Computed values

* V2WCN2 (space group Pm): SevenNet-l3i5 (machine-learned potential) lowest optical phonon at the zone centre (negative if imaginary) -68.35 cm⁻¹
* VHfCN (space group R3m): PBE density 10.09 g/cm³, mean distance to the nearest neighbour 2.159 Å, lattice constant a 3.108 Å, lattice constant c 15.09 Å, mean distance from the V site to its 6 nearest neighbours 2.145 Å
* La2RuAlO6 (space group Fm-3m): PW91 net magnetic moment 0.09 μB per atom
* Cs2Sn2Cl3Br3 (space group Cm): HSE06 calculated smallest direct gap 0.377 eV [lab value: CsSnCl1.5Br1.5 (alloy, Pm-3m): band gap 2.26 eV (diffuse reflectance)]